Computed values

high quartz (silica), +0.75% [1-100]/[11-20] shear strain by HSE06@PBE => calculated E$_{g}$ (direct) 7.683 eV [experimental value: unstrained SiO2 (P42/mnm): optical gap = 8.75 eV (single crystal, 290 K, optical absorption threshold)]
Cd$_{3}$Mg$_{4}$S$_{4}$Se$_{3}$ in No. 160 by PBEsol => calculated E$_{g}$ (direct) 1.203 eV
InGaPAs in No. 160, uniaxial [11-20] strain of -1.5% by HSE06@PBE => calculated E$_{g}$ (direct) 0.752 eV
GaAlAsSb in R3m, at 1 GPa by RPBE => calculated E$_{g}$ (direct) 0.295 eV
NaCu$_{3}$O$_{2}$ in No. 166 by HSE06 => calculated E$_{g}$ (direct) 2.727 eV
BaPbN2C2S2Cl2 in Pm, -2.4% uniaxial strain along [010], other dimensions held by PBEsol => calculated E$_{g}$ (direct) 2.886 eV
Ga$_{4}$Al$_{2}$P$_{3}$As$_{3}$ in No. 156, uniaxial [11-20] strain of -0.5% by HSE06@PBE => calculated E$_{g}$ (direct) 1.599 eV
Mg6ZnO7 in R-3m by PBE => calculated E$_{g}$ (direct) 3.330 eV
α-tungsten trioxide in No. 129, (001)-plane biaxial strain: +0.75% by PBEsol => calculated E$_{g}$ (direct) 0.527 eV [experimental value: unstrained WO3 (P21/c): smallest direct gap = 3.5 eV (direct optical gap, photoelectrochemical)]
germanium monosulfide (GeS) in No. 63 by rev-vdW-DF2 => calculated E$_{g}$ (direct) 0.933 eV [experimental value: GeS (Pnma): smallest direct gap = 1.59 eV (single crystal, 295 K, photoreflectance)]
rubidium fluoride (RbF) in No. 225, uniaxial [110] strain of +1% by HSE06 => calculated E$_{g}$ (direct) 8.278 eV [experimental value: unstrained RbF (rock salt, Fm-3m): band gap = 10.3 eV (mostly low-temperature values)]
hexagonal K3Bi in P63/mmc by PBE (remark: doubtful: the gap is so narrow that the bands may be crossed or inverted) => calculated E$_{g}$ (direct) 0.127 eV